When trigonal V3GaB5 (P-3m1) is calculated with r²SCAN, the volume is 9 Å³ per atom. We ran our DFT code (PBE) on Rh3Au/Os(0001) at −1.5% strain, 150 °C, 10000 Pa and found that its lowest exchange energy with the second layer is 0.79 eV, its barrier of O + H is 1.15 eV and its log10 of the cleaning time in seconds is -0.67. When Sr2Pt2In (Immm) is calculated with GGA-PBE, the volume is 26 Å³ per atom. As measured, Sr2Pt2In (C2/c) has a volume of 24.86 Å³/atom (diffraction). When the (110) surface plane of tetragonal BaSrSb (I4/mmm) is calculated with RPBE, the adsorption energy of whole NH3 in RPBE is -0.67 eV. We ran r2SCAN+rVV10 on PbTh3Si4O16 (Cm) and found that its volume is 13 Å³ per atom. We ran r²SCAN on trigonal BaCa2N2 (P-3m1) and found that its volume is 20 Å³ per atom. When tetragonal trisodium vanadate (Na3VO4) (P-42_1c) is calculated with r²SCAN, the formation energy is -2.3 eV per atom. In the lab, Na3VO4 (phase not stated) shows a formation enthalpy of -1756 kJ/mol (hexagonal). When H|Ge5Si1|Cl at −1% strain with 5×10¹² holes per cm² is calculated with VASP (PBE, rigid bands), the Stark shift of the gap is 18 meV, the gate voltage is 0.130 V and the capacitance-equivalent thickness is 1.93 nm.